How well do first-principles methods describe AuIn2 (Fm-3m)?

Resistivity at 300 K
- calculated, DFT-PBEsol: 7.661 μΩ cm
- calculated, PBEsol with spin–orbit coupling: 8.6 μΩ cm
- calculated, DFT (r2SCAN): 7.806 μΩ cm
- measured: 6.3 μΩ cm (273 K)

Formation energy
- calculated, PBE+D3(BJ): -0.203 eV/atom
- calculated, r2SCAN0: -0.342 eV/atom
- calculated, optB86b-vdW: -0.219 eV/atom
- calculated, rev-vdW-DF2: -0.224 eV/atom
- calculated, vdW-DF2: -0.251 eV/atom
- calculated, DFT (r2SCAN): -0.312 eV/atom
- calculated, r2SCAN+D3: -0.298 eV/atom
- calculated, B3LYP: -0.303 eV/atom
- calculated, DFT (LDA): -0.272 eV/atom
- calculated, PET-MAD-S 1.6 (machine-learned potential): -0.288 eV/atom
- calculated, hybrid DFT (HSE06): -0.275 eV/atom
- calculated, optB88-vdW: -0.233 eV/atom
- calculated, DFT-PBEsol: -0.251 eV/atom
- calculated, DFT-PBE: -0.243 eV/atom
- measured: -18 kcal/mol, or -0.26 eV/atom (formation enthalpy, 298.15 K)

Melting point
- calculated, DFT-PBEsol: 719.8 K
- measured: 814 K
- measured: 817 K